Computed values

When BaCaNiSbO6 (space group F-43m) is calculated with HSE06 hybrid DFT, the density of states within about 0.4 eV of the Fermi energy is 0.126 states/eV per atom and the Γ-point frequency of the computational cell's topmost phonon branch is 703.3 cm⁻¹.

We ran HSE12 on Y2AgHgGa4Al2 (space group C222) and found that its density of states within about 0.4 eV of the Fermi energy is 0.205 states/eV per atom, its Γ-point frequency of the computational cell's topmost phonon branch is 302.7 cm⁻¹ and its mixing energy relative to YAgGa2Al and YHgGa2Al in the I-4m2 structure is -13.28 meV atom⁻¹.

We ran HISS on Ni2AgAl (space group Fmmm) and found that its density of states within about 0.4 eV of the Fermi energy is 0.255 states/eV per atom and its Γ-point frequency of the computational cell's topmost phonon branch is 291.2 cm⁻¹.

When Hf2Ti2Al3 (space group P6/mmm) is calculated with DFT (PBEsol), the density of states within about 0.4 eV of the Fermi energy is 0.599 states/eV per atom, the G_VRH is 92.45 GPa, the Young's modulus (Voigt–Reuss–Hill average) is 221.6 GPa, the elastic modulus C11 is 246.1 GPa, the elastic modulus C12 is 52.60 GPa and the elastic modulus C13 is 67.46 GPa.

We ran DFT (PBEsol) on LaPo (space group Fm-3m) and found that its density of states within about 0.4 eV of the Fermi energy is 0.741 states/eV per atom and its Γ-point frequency of the computational cell's topmost phonon branch is 134.0 cm⁻¹.

We ran DFT (PBEsol) on Mg4CuAg3Sb4 (space group P-43m) and found that its density of states within about 0.4 eV of the Fermi energy is 0.143 states/eV per atom, its G_VRH is 25.21 GPa, its Young's modulus (Voigt–Reuss–Hill average) is 67.41 GPa, its Γ-point frequency of the computational cell's topmost phonon branch is 209.9 cm⁻¹, its mixing energy relative to MgAgSb and MgCuSb in the F-43m structure is 2.471 meV atom⁻¹ and its Poisson's ratio (Voigt–Reuss–Hill average) is 0.337.

We ran DFT-LDA on HfGeS (space group P4/nmm) (remark: doubtful) and found that its density of states within about 0.4 eV of the Fermi energy is 0.122 states/eV per atom.

We ran HSE06 hybrid DFT on TiVC (space group I41md) and found that its density of states within about 0.4 eV of the Fermi energy is 0.410 states/eV per atom.

When RuPtNiAl3 (space group P4mm) is calculated with HSE06 hybrid DFT, the density of states within about 0.4 eV of the Fermi energy is 0.216 states/eV per atom.

We ran HSE06 hybrid DFT on V4MoAl (space group P4/mmm) and found that its density of states within about 0.4 eV of the Fermi energy is 0.616 states/eV per atom.

When FeO (space group Cmcm) is calculated with DFT (PBEsol), the density of states within about 0.4 eV of the Fermi energy is 0.701 states/eV per atom and the maximum local spin moment is 3.196 μ_B. In experiments on FeO (Fm-3m), the ordered moment is 4.03 μB (for Fe, for the composition Fe₀.₉₉O, at 8 K, by neutron diffraction, on a powder).

When Ba4Pd2CuAuP4 (space group Imm2) is calculated with r2SCAN+SOC, the density of states within about 0.4 eV of the Fermi energy is 0.284 states/eV per atom and the mixing energy relative to Ba2PdCuP2 and Ba2PdAuP2 in the P-6m2 structure is -1.568 meV atom⁻¹.